Task: estimate the DFT-PBEsol result for hexagonal Pd<sub>4</sub>GeSi (space group P-6) (-1.5% equibiaxial strain in (0001)).
Answer: volume 14.3 Å³/atom

Q: What does PBE+D3(BJ) give for monoclinic TaNb<sub>3</sub>S<sub>8</sub> (space group P2/m) (+1% equibiaxial strain in (001))?
A: The volume is 19.2 Å³/atom.

Task: estimate the PBE+U result for AgMnF5 (space group Immm).
Answer: volume 15.0 Å³/atom

Task: estimate the PBE+U result for cubic Mn<sub>3</sub>SbF<sub>12</sub> (space group Im-3m).
Answer: volume 16.9 Å³/atom

Task: estimate the DFT-PBE result for hexagonal Er<sub>5</sub>NiPb<sub>3</sub> (space group P6<sub>3</sub>/mcm).
Answer: volume 26.4 Å³/atom

Q: What does PET-OMAD-S (machine-learned potential) give for rhombohedral Ni<sub>6</sub>Al<sub>7</sub>In<sub>2</sub> (space group R3)?
A: The volume is 14.3 Å³/atom.

Task: estimate the r2SCAN+rVV10 result for orthorhombic WSnS<sub>4</sub> (space group Pmma) (remark: doubtful: it relaxed to a cell whose proportions differ from the given one's by over 8%).
Answer: volume 21.2 Å³/atom

Q: What does DFT-PBE give for rhombohedral Mn<sub>5</sub>Ni<sub>10</sub>In<sub>4</sub>Sb (space group R-3m)?
A: The volume is 13.8 Å³/atom.

Q: What does SevenNet-0 (machine-learned potential) give for rhombohedral NaV<sub>4</sub>BiO<sub>8</sub> (space group R3m) (remark: doubtful: it relaxed to a cell whose proportions differ from the given one's by over 8%)?
A: The volume is 12.6 Å³/atom.

In experiments on BaSe3 (P-421m), the volume is 28.15 Å³/atom (diffraction).
Task: estimate the DFT-PBEsol result for tetragonal BaSe<sub>3</sub> (space group P-42<sub>1</sub>m).
Answer: volume 26.9 Å³/atom

Task: estimate the PET-OMAD-S (machine-learned potential) result for cubic KNaZn<sub>2</sub>F<sub>6</sub> (space group Fm-3m).
Answer: volume 13.0 Å³/atom

Q: What does PBE+U give for monoclinic Gd<sub>6</sub>Rh<sub>4</sub>Te<sub>15</sub> (space group C2/m)?
A: The volume is 28.4 Å³/atom.

Task: estimate the EAM (force field) result for tetragonal Cu<sub>15</sub>Al<sub>4</sub> (space group P4/mmm) (+3% equibiaxial strain in (001)).
Answer: volume 12.6 Å³/atom

Task: estimate the DFT-PBEsol result for Ba2ZrPbO6 (space group P4/mmm).
Answer: volume 15.2 Å³/atom

In the lab, LiZn (Fd-3m) shows a volume of 15.14 Å³/atom (diffraction).
Task: estimate the DFT (LDA) result for B32 LiZn.
Answer: volume 13.0 Å³/atom

Measurements on AlN (P63mc) find a volume of 10.43 Å³/atom (diffraction).
Q: What does rVV10 give for hexagonal AlN (space group P6<sub>3</sub>/mmc)?
A: The volume is 15.8 Å³/atom.

Task: estimate the PBE+D4 result for In2CTe (space group R3m).
Answer: volume 24.9 Å³/atom

Task: estimate the DFT-PBE result for tetragonal CoPt<sub>3</sub>Si<sub>4</sub> (space group I4mm).
Answer: volume 14.0 Å³/atom

Q: What does PET-OMAD-S+D3(BJ) (machine-learned potential) give for trigonal Al<sub>3</sub>B<sub>3</sub>N<sub>4</sub>As<sub>2</sub> (space group P3m1)?
A: The volume is 12.1 Å³/atom.

Task: estimate the MACE-MPA-0 (machine-learned potential) result for orthorhombic Mg<sub>3</sub>SeTe<sub>2</sub> (space group Imm2).
Answer: volume 31.6 Å³/atom

Q: What does DFT-r2SCAN give for Hf2ZrSnSe8 (space group I-42m)?
A: The volume is 24.2 Å³/atom.

Q: What does DFT-PBE give for orthorhombic FeCoNi<sub>2</sub> (space group Cmmm)?
A: The volume is 11.1 Å³/atom.

In the lab, unstrained WS2 (P63/mmc) shows a volume of 17.68 Å³/atom (diffraction).
Q: What does CHGNet 0.3.0+D3(BJ) (machine-learned potential) give for hexagonal WS<sub>2</sub> (space group P6<sub>3</sub>/mmc) (+2% equibiaxial strain in (0001))?
A: The volume is 18.1 Å³/atom.

Q: What does DFT (LDA) give for Ni6GaSn (space group P-6m2) (+3.6% biaxial strain in the (0001) plane)?
A: The volume is 11.9 Å³/atom.

Task: estimate the CHGNet 0.3.0 (machine-learned potential) result for orthorhombic NbW (space group Cmmm).
Answer: volume 17.1 Å³/atom

Task: estimate the MACE-MPA-0 (machine-learned potential) result for tetragonal Mn<sub>2</sub>ReCSn (space group P4/mmm).
Answer: volume 12.8 Å³/atom

Task: estimate the PBE+D3(BJ) result for trigonal GaBP<sub>2</sub> (space group P3m1) (-1.6% equibiaxial strain in (0001)).
Answer: volume 15.4 Å³/atom

Task: estimate the DFT-PBEsol result for MgZnSi2N4 (space group Pc).
Answer: volume 10.5 Å³/atom

Q: What does DFT-r2SCAN give for orthorhombic CdSnHg<sub>2</sub>Te<sub>4</sub> (space group Pmmm)?
A: The volume is 29.1 Å³/atom.

Q: What does PET-OMat-S+D3(BJ) (machine-learned potential) give for tetragonal GaAl<sub>7</sub>As<sub>8</sub> (space group P-4m2) (+1% equibiaxial strain in (001))?
A: The volume is 23.0 Å³/atom.

When unstrained ZnSiO3 (C2/c) is measured, the volume is 11.05 Å³/atom (diffraction).
Q: What does DFT (LDA) give for monoclinic ZnSiO<sub>3</sub> (space group C2/m) (uniaxial strain ε = +3% along [010])?
A: The volume is 9.3 Å³/atom.

Q: What does DFT-PBEsol give for tetragonal Ba<sub>3</sub>ZrTi<sub>2</sub>Se<sub>9</sub> (space group P4mm)?
A: The volume is 26.1 Å³/atom.